DFT results

Formula, Symmetry, Case, Theory, Result, experiment
zinc-blende CdS, F-43m, -, DFT-PBE, computed minimum vertical band gap 1.128 eV, "band gap = 2.4 eV (zincblende, 300 K, direct)"
ordered Mg0.25Zn0.75O, P1, "Cm configuration, 42% heteroatomic pairs", HSE06@PBE, computed VBM–CBM gap 3.12 eV, "Mg0.25Zn0.75O (alloy, wurtzite, P63mc): band gap = 3.8 eV (film, 300 K, optical absorption)"